DFT results

## Na₂CdGeSe₄ (I-4), neutral sodium on the cadmium site, 32-atom simulation cell
HSE06 hybrid DFT results
calculated widest gap near the Fermi level: 2.458 eV
calculated gap between filled and empty levels: 0.000 eV
net spin moment of the cell: 0.999 μB
largest spin moment on one atom: 0.072 μB

## Ca₄Y₇PbO₁₆ (C2/m), distant pair
HSE06 hybrid DFT results
calculated widest gap near the Fermi level: 2.707 eV
calculated gap between filled and empty levels: 2.707 eV
interaction energy of the pair (negative for attraction): -0.856 eV

## cristobalite-type PNO (I2₁2₁2₁), neutral nitrogen vacancy defect, 48-atom simulation cell
HSE06 hybrid DFT results
calculated widest gap near the Fermi level: 2.469 eV
calculated gap between filled and empty levels: 1.818 eV
net spin moment of the cell: 1 μB
largest spin moment on one atom: 0.120 μB

## CsCuBr3 (I4/mmm), neutral Cu vacancy (4-fold site), 30-atom cell
r2SCAN meta-GGA results
calculated widest gap near the Fermi level: 2.823 eV
calculated gap between filled and empty levels: 0.000 eV
observed: undoped CsCuBr3 (orthorhombic, face-sharing octahedral dimers, C2221): band gap = 1.8 eV (powder, 300 K, diffuse reflectance UV-Vis)

## InGaTe3 (P1), neutral Te vacancy (next to 2 Ga and 1 In), 30-atom cell
mBEEF results
calculated widest gap near the Fermi level: 0.833 eV
calculated gap between filled and empty levels: 0.833 eV

## GeSb₂Te₄ (R3m)
HSE06 hybrid DFT results
calculated widest gap near the Fermi level: 0.413 eV
calculated gap between filled and empty levels: 0.413 eV

## β-AgGaO₂, phosphorus incorporated on the oxygen sublattice (3-fold site), on 1 of 16 sublattice sites
r2SCAN+D3(BJ) results
calculated widest gap near the Fermi level: 0.280 eV
calculated gap between filled and empty levels: 0.280 eV
observed: undoped AgGaO2 (Pna21): band gap = 2.19 eV (powder)

## RbMgAuTe₂ (C2/m), neutral rubidium on the gold site, 30-atom simulation cell
HSE06 hybrid DFT results
calculated widest gap near the Fermi level: 2.520 eV
calculated gap between filled and empty levels: 2.520 eV

## scheelite-type ZrSiO₄, vanadium incorporated on the silicon sublattice, on 1 of 4 sublattice sites
HSE06 hybrid DFT results
calculated widest gap near the Fermi level: 2.872 eV
calculated gap between filled and empty levels: 2.872 eV
net spin moment of the cell: 1 μB
largest spin moment on one atom: 0.792 μB
observed: undoped ZrSiO4 (body-centred tetragonal, I41/amd): band gap = 6.5 eV (approximate experimental value)

## AlBAs₂ (P-4m2), silicon incorporated on the boron sublattice, on 1 of 8 sublattice sites
HSE06 hybrid DFT results
calculated widest gap near the Fermi level: 0.957 eV
calculated gap between filled and empty levels: 0.000 eV

## Mg₃Pb₄S₃Se₄ (R3m), neutral lead vacancy defect (site 1 of 4), 42-atom simulation cell
DFT-LDA results
calculated widest gap near the Fermi level: 0.561 eV
calculated gap between filled and empty levels: 0.000 eV

## HfPt3Se8, Nb substituting for Pt (site 2 of 2) in a sheet, 1 in 9
r2SCAN meta-GGA results
calculated widest gap near the Fermi level: 0.506 eV
calculated gap between filled and empty levels: 0.000 eV

## Sr₂Bi₂O₅ (P2₁/c)
CAM-B3LYP results
calculated widest gap near the Fermi level: 6.102 eV
calculated gap between filled and empty levels: 6.102 eV

## Cd₅Se₃Te₂ (I-4m2), silver incorporated on the cadmium sublattice (site 3 of 3), on 1 of 15 sublattice sites
DFT (PBEsol) results
remark: doubtful: it relaxed to a cell whose proportions differ from the given one's by over 8%
calculated widest gap near the Fermi level: 0.269 eV
calculated gap between filled and empty levels: 0.000 eV
observed: CdSe0.6Te0.4 (hexagonal, P63mc): band gap = 1.55 eV (film, optical absorption)

## Cd₂ZnTe₃ (P1), copper incorporated on the zinc sublattice (site 2 of 2), on 1 of 4 sublattice sites
DFT-LDA results
calculated widest gap near the Fermi level: 0.553 eV
calculated gap between filled and empty levels: 0.000 eV

## KHSe3 (P-1), neutral F interstitial, 30-atom cell
HSE06 hybrid DFT results
calculated widest gap near the Fermi level: 1.590 eV
calculated gap between filled and empty levels: 0.000 eV